| Crystal | Symmetry | Theory | Cell volume per atom [Å³/atom] | expt. |
|---|---|---|---|---|
| chalcostibite copper antimony disulfide | Pnma | BEEF-vdW | 22.2 | volume 20.70 Å³/atom (diffraction) |
| orthorhombic silver sulfate | Fddd | rev-vdW-DF2 | 13.9 | volume 13.40 Å³/atom (diffraction) |
| CoZr2 | I4/mcm | GGA-PBE | 18.4 | volume 18.62 Å³/atom (diffraction) |
| ilmenite NiTiO3 | R-3 | rVV10 | 10.3 | volume 10.11 Å³/atom (diffraction) |
| CeRu4P12 | Im-3 | r²SCAN+D3 | 15.2 | - |
| ClNbO8Pb2Se2 | P2_1 | vdW-DF2 | 17.9 | volume 16.40 Å³/atom (293 K, diffraction) |
| α-IrV | - | r²SCAN | 13.6 | volume 13.67 Å³/atom (diffraction) |
| ZB gallium arsenide | - | GGA-PBE | 23.7 | volume 22.59 Å³/atom (diffraction) |
| NaBH4 | P42/nmc | GGA-PBEsol | 8.8 | - |
| KAsSe2 | Cc | vdW-DF-cx | 30.3 | KAsSe2 (P1): volume 30.79 Å³/atom (diffraction) |
| iron trigallide (FeGa3) | P4_2/mnm | rev-vdW-DF2 | 15.9 | volume 16.07 Å³/atom (diffraction) |
| hcp hafnium | - | PBE0 | 22.8 | volume 22.38 Å³/atom (diffraction) |
| tetravanadium heptoxide (V4O7) | P-1 | RPBE | 10.5 | volume 9.82 Å³/atom (diffraction) |
| rock-salt europium selenide | - | revPBE | 29.6 | volume 29.66 Å³/atom (diffraction) |
| tolbachite (copper(II) chloride) | - | GGA-PBEsol | 22.3 | volume 21.92 Å³/atom (diffraction) |
| β-GeS2 | P21/c | MS2 | 28.8 | volume 25.78 Å³/atom (diffraction) |
| Pb3Y5 | P6_3/mcm | RPBE | 30.5 | - |
| lithium (Li) | Im-3m | PBE+D3 | 18.3 | volume 21.63 Å³/atom (293 K, diffraction) |
| Ga3Ge2O10Pr3S3 | P-62c | PBE+D3 | 15.7 | - |
| Ba8S15Sn4 | Pca2_1 | r²SCAN+D3 | 28.8 | - |
| rhombohedral bismuth | R-3m | r²SCAN+D4 | 35.9 | volume 35.38 Å³/atom (diffraction) |
| copper oxysulfate (Cu2O(SO4)) | C2/m | HSE | 12.2 | volume 11.94 Å³/atom (diffraction) |
| α-PdSn2 | - | GGA-PBEsol | 21.4 | volume 21.37 Å³/atom (diffraction) |
| rock-salt titanium nitride | - | rev-vdW-DF2 | 9.4 | volume 9.49 Å³/atom (diffraction) |